1. CaNbO3 [#62]: DFT (r2SCAN) volume 12.2 Å³/atom
2. HgZnS2 [R3m]: G0W0 with spin-orbit coupling computed band gap 1.52 eV
3. Ca2FeO6Sb [#11]: DFT (r2SCAN) shear modulus 87 GPa, Young's modulus 221 GPa
4. Ga2Ru [#70], temperature: 600, bands: hse06, carriers: holes, doping: 19: phonons at Γ and the response to a field (r²SCAN+rVV10) static permittivity, as AMSET was given it 59.9, polar phonon's effective energy 29 meV
5. chalcopyrite CuInS2 [I-42d]: DFT (r2SCAN) bulk modulus 74 GPa [experiment: bulk modulus 75 GPa]
6. Ir2PY [#141]: DFT (r2SCAN) volume 17.2 Å³/atom
7. Mg3TeO6 [R-3]: r²SCAN+rVV10 static dielectric constant 8.4
8. ordered Ga0.75Al0.25P [#121]: r²SCAN+rVV10 static dielectric constant 10.8